[HSE06+D3] Bi2AlS4Cl in C2/m: net magnetic moment = 0.0 μB/atom
[r²SCAN] HoHgCd in Immm (remark: 4f moments left out; the magnetic order is undecided): net magnetic moment = 0.0 μB/atom
[r²SCAN+rVV10] Na4CrO2F3 in P21/m: formation energy = -2.7 eV/atom
[r²SCAN+D4] YCl3 in C2/m: volume = 31 Å³/atom; vs measured: volume 31.05 Å³/atom (diffraction)
[r²SCAN+U] MnScF6 in C2/c: largest atomic moment = 3.34 μB, magnetisation = 0.43 T, lead of parallel spins over the best other order = 3 meV per magnetic atom
[HSE] RbHgI3 in P-1: calculated least direct gap = 3.25 eV
[r²SCAN+U] Fe2Nb2O7 in Imm2: density = 4.72 g/cm³
[r²SCAN+rVV10] Hg2TaBr6 in P-1 (remark: without LO-TO splitting): highest zone-center phonon frequency = 237 cm-1